When tetragonal Sr2AuSb (strontium gold antimonide) in P4/mmm, tetragonal is calculated with r²SCAN, the atomic volume is 30.6 A^3/atom.
We ran r²SCAN+D3(BJ) on rutile tin(IV) oxide in P42/mnm, tetragonal and found that its atomic volume is 12.0 A^3/atom. As measured, it has a volume of 11.92 Å³/atom (diffraction).
When cubic Ta6AlGe (tantalum aluminum germanide) in Pm-3, cubic is calculated with PBEsol, the atomic volume is 16.9 A^3/atom.
When monoclinic AsBi3Se2Te4 in Cm, monoclinic is calculated with r²SCAN+D4+SOC, the atomic volume is 31.7 A^3/atom.